{"formula": "C22H12N2O2S", "sg": "P-1", "case": "at 3 gigapascals", "xc": "rVV10", "atomic volume [Å³/atom]": 8.7, "observed": "C22H12N2O2S (P-1) at ambient pressure: volume 10.21 Å³/atom (173 K, diffraction)"}
{"formula": "Ge2Bi2Te5", "sg": "Cm", "xc": "DFT (r2SCAN)", "atomic volume [Å³/atom]": 33.4}
{"formula": "C16H12Te2", "sg": "P21", "xc": "HSE06+D3", "atomic volume [Å³/atom]": 12.1}
{"formula": "ZrTiSe2H2Br2", "sg": "R3m", "case": "under biaxial strain of -1.5% in the (0001) plane", "xc": "HSE06+D3", "atomic volume [Å³/atom]": 17.5}
{"formula": "KNa5As2", "sg": "Immm", "xc": "hybrid DFT (HSE06)", "atomic volume [Å³/atom]": 31.1}
{"formula": "C18H10Cl2O2Te2", "sg": "P-1", "xc": "r2SCAN+D3(BJ)-ATM", "atomic volume [Å³/atom]": 12.2}
{"formula": "Zr3Pt2Si4", "sg": "C2/m", "xc": "revTPSS", "atomic volume [Å³/atom]": 16.5}
{"formula": "SbS", "sg": "P63/mmc", "xc": "DFT (LDA)", "atomic volume [Å³/atom]": 21.2}
{"formula": "HfZrTi2V2Ru2", "sg": "P-4m2", "xc": "r2SCAN+D3(BJ)", "atomic volume [Å³/atom]": 16.2}
{"formula": "Ca2LuSbO6", "sg": "C2/m", "xc": "MACE-MPA-0 (machine-learned potential)", "atomic volume [Å³/atom]": 13.2}
{"formula": "CaSnBi2O8", "sg": "Imm2", "xc": "DFT (r2SCAN)", "atomic volume [Å³/atom]": 13.8}
{"formula": "V8Zn", "sg": "I4/mmm", "case": "-0.5% strain applied along the [100] axis", "xc": "PET-OMat-S (machine-learned potential)", "atomic volume [Å³/atom]": 13.6}